Computed values

Q: What does DFT (PBEsol) give for intermetallic Au2InSn (P-6m2, hexagonal)?
A: The phonon-limited resistivity at 300 K is 12 μΩ cm.

Experimentally, unstrained Si (4-layer polytype, P63/mmc) has a band gap of 1.2 eV (optical transmission).
Task: estimate the WC result for hexagonal diamond Si (P63/mmc, hexagonal) (+1.5% [1-100]/[11-20] shear strain).
Answer: computed band gap 0.2 eV

In experiments on ScN (Fm-3m), the volume is 10.94 Å³/atom (diffraction).
Task: estimate the PET-MAD-S 1.6 (machine-learned potential) result for cubic ScN.
Answer: volume 11 Å³ per atom

Experimentally, SnO2 (P42/mnm) has a shear modulus of 101.8 GPa (single crystal, average of measured elastic constants), a Young's modulus of 233 GPa, a C11 of 261.7 GPa (cassiterite (rutile structure), 298 K), a C12 of 177 GPa (single crystal, ultrasonic pulse superposition), a C13 of 155.5 GPa (cassiterite (rutile structure), 298 K) and a C33 of 449.6 GPa (single crystal).
Task: estimate the PET-OMAD-S (machine-learned potential) result for rutile SnO2 (P42/mnm, tetragonal).
Answer: shear modulus (Hill average) 61.72 GPa, Young's modulus (Hill average) 166.4 GPa, elastic constant C11 194.2 GPa, elastic constant C12 178.4 GPa, elastic constant C13 136.5 GPa and elastic constant C33 387.4 GPa

Task: estimate the DFT (PBEsol) result for the beryllium zinc sulfide BeZnS2 (P-4m2, tetragonal) (uniaxial [100] strain of -2.4%).
Answer: hole mass (harmonic mean over directions) 0.434 m_e, energy relative to the unstrained cell 3.959 meV/atom and uniaxial stress, positive in tension -3.115 GPa

Task: estimate the DFT (PBEsol) result for NiCu3 (Pm-3m) (on the lattice of PtCu3) (remark: doubtful).
Answer: density of states within about 0.2 eV of the Fermi level 0.609 states/eV per atom and mean Fermi velocity 3.879 10⁵ m/s

Q: What does PBEsol on HSE06 bands with spin–orbit coupling give for SrGaSiH (P3m1, trigonal)?
A: The electron mobility at 300 K (mean over directions) is 254.7 cm²/(V s), the electron mobility at 300 K (in the basal plane) is 328.7 cm²/(V s), the electron mobility at 300 K (along c) is 106.6 cm²/(V s), the hole mobility at 300 K (mean over directions) is 255.9 cm²/(V s), the hole mobility at 300 K (in the basal plane) is 279.0 cm²/(V s) and the hole mobility at 300 K (along c) is 209.7 cm²/(V s).

Q: What does DFT (PBEsol) give for 3R-CaGe2?
A: The resistivity times mean free path, ρλ (along c) is 40.53 10⁻¹⁶ Ω m².

Q: What does DFT (PBEsol) give for B2 HfRu (Pm-3m, cubic) (remark: without LO-TO splitting)?
A: The highest zone-center phonon is 172 cm⁻¹.

Task: estimate the DFT (PBEsol) result for the sodium lithium chloride Na3LiCl4 (Pm-3m, cubic).
Answer: shear modulus (Hill average) 16.61 GPa, Young's modulus (Hill average) 41.46 GPa, highest zone-centre vibration of the computed cell 213.2 cm⁻¹, Poisson's ratio (Hill average) 0.248, longitudinal speed of sound in a polycrystal 4.772 km/s and transverse speed of sound in a polycrystal 2.762 km/s

Q: What does PET-OMAD-S (machine-learned potential) give for intermetallic HfTiNi2Sn2 (P-4m2, tetragonal)?
A: The volume is 18 Å³ per atom.

Q: What does DFT (r2SCAN) give for the copper aluminum telluride CuAlTe2 (R-3m, rhombohedral)?
A: The shear modulus (Hill average) is 12.42 GPa, the Young's modulus (Hill average) is 34.34 GPa, the elastic constant C11 is 70.59 GPa, the elastic constant C12 is 22.76 GPa and the elastic constant C13 is 25.95 GPa.

Measurements on TaC (Fm-3m) find a bulk modulus of 330 GPa (298 K, isothermal).
Q: What does DFT (PBEsol) give for rock-salt TaC (Fm-3m, cubic)?
A: The bulk modulus is 346 GPa.

Q: What does MS2 give for the lanthanum scandium oxide LaScO3 (P-6m2, hexagonal)?
A: The formation energy is -3.4 eV per atom.

Experiment gives unstrained SrC2 (I4/mmm) a volume of 19.09 Å³/atom (diffraction).
Task: estimate the DFT (r2SCAN) result for tetragonal SrC2 (I4/mmm) (-2% uniaxial strain along [110]).
Answer: volume 19 Å³ per atom

When K (bcc, Im-3m) is measured, the shear modulus is 1.3 GPa and the Young's modulus is 3.6 GPa.
Task: estimate the DFT (PBEsol) result for K (Fm-3m).
Answer: density of states within about 0.2 eV of the Fermi level 0.756 states/eV per atom, mean Fermi velocity 8.097 10⁵ m/s, shear modulus (Hill average) 1.29 GPa, Young's modulus (Hill average) 3.48 GPa, elastic constant C11 4.21 GPa and elastic constant C12 3.45 GPa

Q: What does AM05 give for CdSb2O6 (P-31m, trigonal)?
A: The electron effective mass is 0.20 electron masses.

Experimentally, AuCu3 (Pm-3m) at ambient pressure has a Debye temperature of 284 K.
Task: estimate the DFT (PBEsol) result for L12 AuCu3 (Pm-3m) (at 8 GPa).
Answer: Poisson's ratio (Hill average) 0.358, longitudinal speed of sound in a polycrystal 4.818 km/s, transverse speed of sound in a polycrystal 2.267 km/s and elastic Debye temperature 329.6 K

Task: estimate the DFT (r2SCAN) result for fluorite CdF2 (Fm-3m, cubic) (+0.8% biaxial strain parallel to (001)).
Answer: energy relative to the unstrained cell 0.787 meV/atom and mean in-plane stress, positive in tension 1.613 GPa

Task: estimate the PET-OMAD-S (machine-learned potential) result for the magnesium cadmium selenide MgCdSe2 (P3m1, trigonal).
Answer: shear modulus (Hill average) 12.60 GPa, Young's modulus (Hill average) 34.73 GPa, elastic constant C11 65.28 GPa, elastic constant C12 42.16 GPa, elastic constant C13 34.51 GPa and elastic constant C33 73.25 GPa

Q: What does DFT (PBEsol) give for B2 ZrRu (Pm-3m, cubic) (+3% equibiaxial strain in (001), other strain components zero)?
A: The mean distance to the nearest neighbour is 2.855 Å, the shortest distance from Zr to its first shell of neighbours is 2.855 Å and the longest distance from Zr to its first shell of neighbours is 2.855 Å.

In experiments on unstrained NbB2 (C32, hexagonal, P6/mmm), the resistivity is 12 μΩ cm.
Q: What does DFT (PBEsol) give for hexagonal NbB2 (+2% equibiaxial strain in (11-20), other strain components zero)?
A: The phonon-limited resistivity at 300 K is 11 μΩ cm.

Q: What does PBE+D3 give for rock-salt LiI (+1.5% biaxial strain parallel to (001))?
A: The electron effective mass is 0.29 electron masses.

Q: What does optB88-vdW give for TiAgGa2 (P3m1) (on the lattice of TiAgAl2)?
A: The density of states within about 0.2 eV of the Fermi level is 0.814 states/eV per atom and the mean Fermi velocity is 2.548 10⁵ m/s.